| formula | symmetry | lab value | theory | calculated E_gap [eV] |
|---|---|---|---|---|
| ZrGa2Al | P4/mmm, No. 123 | - | DFT (r2SCAN) | 0.00 |
| Sr5Ta4O15 | P-3c1, No. 165 | Sr5Ta4O15 (hexagonal, P-3m1): band gap 4.75 eV (powder) | hybrid DFT (HSE06) | 4.93 |
| CuNi4S8 | F-43m | - | DFT (r2SCAN) | 0.00 |
| C12H11ClN2O | P2_1, No. 4 | - | r2SCAN+rVV10 | 3.32 |
| cadmoselite (CdSe) | - | band gap 1.8 eV (hexagonal) | hybrid DFT (HSE06) | 1.58 |
| Ca4IrGa | C2/c, No. 15 | - | DFT (r2SCAN) | 0.00 |
| Cr2Ti3Sn(PO4)6 | P1, No. 1 | - | hybrid DFT (HSE06) | 1.56 |
| WMoSeS3 | P3m1, No. 156 | - | hybrid DFT (HSE06) | 1.12 |
| SrMg4Si3 | P4/mmm | - | DFT (r2SCAN) | 0.00 |
| Mg7NiSi4O16 | P-1, No. 2 | - | hybrid DFT (HSE06) | 5.61 |
| CsNaSnBr6 | P312, No. 149 | - | hybrid DFT (HSE06) | 3.21 |
| La4GeP2 | Cmcm, No. 63 | - | r2SCAN+rVV10 | 0.00 |
| Pu3F8 | Pm-3m, No. 221 | - | hybrid DFT (HSE06) | 0.00 |
| Mn2Co2RhIrAl2 | P-4m2 | - | DFT (r2SCAN) | 0.00 |
| AgPt2S4 | P2/m | - | GW (G0W0@r2SCAN) | 0.94 |
| CeBr3 | P6_3/m, No. 176 | CeBr3 (P63/m): optical gap 3.6 eV (film, lowest absorption peak) | hybrid DFT (HSE06) | 4.32 |
| Rb2Cu3NiF12 | C2, No. 5 | - | r2SCAN+U | 0.88 |
| CsNpPo2 | P6_3/mmc, No. 194 | - | r2SCAN+rVV10 | 0.91 |
| K4U3TiS8 | R-3m | - | hybrid DFT (HSE06) | 0.00 |
| Ba3BiRuIrO9 | Cc, No. 9 | - | hybrid DFT (HSE06) | 1.51 |
| Cu8Zn3 | C2/m, No. 12 | - | DFT (r2SCAN) | 0.00 |
| α-MnO(OH) | - | - | hybrid DFT (HSE06) | 3.16 |
| NiTaO(PO4)2 | Pnma, No. 62 | - | hybrid DFT (HSE06) | 1.35 |
| BaRhF5 | C2/c, No. 15 | - | DFT (r2SCAN) | 1.04 |